{"compound": "monoclinic Sn2TiTe2Se4", "space_group": "C2/m", "system": "-2% biaxial strain in the (001) plane", "method": "r2SCAN+rVV10", "mean atomic volume [Å³ per atom]": 27.1}
{"compound": "trigonal Ga5Al3Te3Se5", "space_group": "P3m1", "system": "at 2 GPa", "method": "HSE06+D3", "mean atomic volume [Å³ per atom]": 25.4}
{"compound": "tetragonal Ta3Cu5", "space_group": "P4/mmm", "system": "+0.8% biaxial strain in the (001) plane", "method": "MACE-MPA-0 (machine-learned potential)", "mean atomic volume [Å³ per atom]": 14.4}
{"compound": "trigonal InGa3P3Sb", "space_group": "P3m1", "method": "SOGGA", "mean atomic volume [Å³ per atom]": 23.2}
{"compound": "triclinic C10H24Cu2N4O8", "space_group": "P-1", "method": "HSE06+D3(BJ)", "remark": "not the ground state", "mean atomic volume [Å³ per atom]": 8.5, "observed": "volume = 8.57 Å³/atom (123 K, diffraction)"}
{"compound": "cubic Ne (neon)", "space_group": "Im-3m", "system": "+1% biaxial strain in the (001) plane", "method": "LDA", "mean atomic volume [Å³ per atom]": 14.0}
{"compound": "Mn3Ga2Si", "space_group": "Cmmm", "method": "HSEsol", "remark": "doubtful", "mean atomic volume [Å³ per atom]": 14.4}
{"compound": "orthorhombic HfAlGe", "space_group": "Cmcm", "method": "rMS-RPBEl", "mean atomic volume [Å³ per atom]": 17.7}
{"compound": "CdSr4O5", "space_group": "C2/m", "method": "PBEsol", "mean atomic volume [Å³ per atom]": 16.1}
{"compound": "orthorhombic In7Pb5", "space_group": "Pmm2", "method": "PBEsol", "mean atomic volume [Å³ per atom]": 27.7}
{"compound": "tetragonal TaPd7", "space_group": "I4/mmm", "method": "GFN1-xTB (tight binding)", "mean atomic volume [Å³ per atom]": 15.2}
{"compound": "cubic LaMn7O12", "system": "at 2 GPa", "method": "PBEsol", "mean atomic volume [Å³ per atom]": 10.0}
{"compound": "tetragonal ZrPt5Cu2", "space_group": "I4/mmm", "method": "EAM (force field)", "mean atomic volume [Å³ per atom]": 14.9}
{"compound": "YMn3Ga9", "space_group": "C2/m", "method": "SevenNet-0 (machine-learned potential)", "mean atomic volume [Å³ per atom]": 16.0}
{"compound": "rhombohedral Li2HCl", "space_group": "R-3m", "method": "PET-OMat-S (machine-learned potential)", "mean atomic volume [Å³ per atom]": 13.2}
{"compound": "orthorhombic SnPtS2Te2", "space_group": "Imm2", "system": "-2% uniaxial strain along [010]", "method": "PET-OMAD-S (machine-learned potential)", "mean atomic volume [Å³ per atom]": 25.2}
{"compound": "tetragonal Pt2Ti3Al5", "space_group": "P4/mmm", "method": "PBEsol", "mean atomic volume [Å³ per atom]": 15.2}
{"compound": "triclinic Zn2As2O7 (zinc pyroarsenate)", "space_group": "P-1", "method": "PBEsol", "mean atomic volume [Å³ per atom]": 12.0, "observed": "Zn2As2O7 (C2/c): volume = 12.13 Å³/atom (240 K, diffraction)"}
{"compound": "monoclinic HfSi4C4Sn", "space_group": "Cm", "method": "GAM", "mean atomic volume [Å³ per atom]": 13.5}
{"compound": "tetragonal Pb2CdS3", "space_group": "I4/mmm", "system": "+0.5% biaxial strain in the (110) plane", "method": "SevenNet-0 (machine-learned potential)", "mean atomic volume [Å³ per atom]": 25.7}
{"compound": "triclinic Cd2Hg4Se3S3", "space_group": "P1", "method": "r2SCAN", "mean atomic volume [Å³ per atom]": 27.6}
{"compound": "tetragonal Sc12AlSn3", "space_group": "P4/mmm", "method": "r2SCAN", "mean atomic volume [Å³ per atom]": 22.7}
{"compound": "Ti5Co6Cu", "space_group": "Immm", "system": "-1.5% uniaxial strain along [001]", "method": "PBEsol", "mean atomic volume [Å³ per atom]": 12.2}
{"compound": "rhombohedral MgZrO3 (magnesium zirconate)", "space_group": "R-3c", "method": "r2SCAN", "mean atomic volume [Å³ per atom]": 12.1}
{"compound": "trigonal Cd2SSe", "space_group": "P3m1", "method": "PBEsol", "mean atomic volume [Å³ per atom]": 26.5}
{"compound": "monoclinic GdTaS4", "space_group": "C2/c", "method": "SevenNet-0 (machine-learned potential)", "mean atomic volume [Å³ per atom]": 22.4}
{"compound": "hexagonal MoAu5", "space_group": "P-62m", "method": "PBEsol", "mean atomic volume [Å³ per atom]": 16.7}
{"compound": "montroydite (mercury(II) oxide)", "space_group": "Pnma", "method": "r2SCAN+D3(BJ)", "mean atomic volume [Å³ per atom]": 16.1, "observed": "volume = 16.07 Å³/atom (diffraction)"}
{"compound": "trigonal Co7RuNi2", "space_group": "P3m1", "method": "SevenNet-l3i5 (machine-learned potential)", "mean atomic volume [Å³ per atom]": 11.3}
{"compound": "tetragonal Y4LuSb5", "space_group": "I4/m", "method": "MACE-MPA-0 (machine-learned potential)", "mean atomic volume [Å³ per atom]": 29.7}
{"compound": "rhombohedral Co3PtCu", "space_group": "R3m", "system": "at 2.5 GPa", "method": "EAM (force field)", "mean atomic volume [Å³ per atom]": 11.9}
{"compound": "tetragonal Ti2RuNiBi2", "space_group": "I-42d", "system": "-0.8% biaxial strain in the (001) plane", "method": "r2SCAN", "mean atomic volume [Å³ per atom]": 19.2}